DFT results

When C5H9NO3S (P1) at ambient pressure is measured, the highest zone-centre phonon is 3390 cm⁻¹ (FTIR). According to rVV10, C₅H₉NO₃S in P1, triclinic (under 3 GPa pressure) (remark: without LO-TO splitting) has an ω_max(Γ) of 3321 1/cm.
At the MACE-MPA-0 (machine-learned potential) level, Ag₂CdTiSSe₃ in Amm2, orthorhombic (remark: without LO-TO splitting) shows an ω_max(Γ) of 299 1/cm.
According to DFT-PBEsol, Rh₂CoNiAl₄ in R3̄m, rhombohedral (remark: without LO-TO splitting) has an ω_max(Γ) of 343 1/cm.
According to rev-vdW-DF2, CoTeI in P21/m (remark: without LO-TO splitting) has an ω_max(Γ) of 247 1/cm.
Experiment gives SrC2 (I4/mmm) a highest zone-centre phonon of 1847 cm⁻¹ (powder, Raman). At the WC level, SrC2 in P-1 (remark: without LO-TO splitting) shows an ω_max(Γ) of 1835 1/cm.
According to PET-OMat-S (machine-learned potential), Ti₂Al₃Co₃ in R3̄m, rhombohedral (remark: without LO-TO splitting) has an ω_max(Γ) of 407 1/cm.
At the DFT-PBEsol level, TiMo₂ in Fd3̄m, cubic (remark: without LO-TO splitting) shows an ω_max(Γ) of 373 1/cm.
According to PET-OMat-S (machine-learned potential), Co3Pt5 in P4/mmm (remark: without LO-TO splitting) has an ω_max(Γ) of 238 1/cm.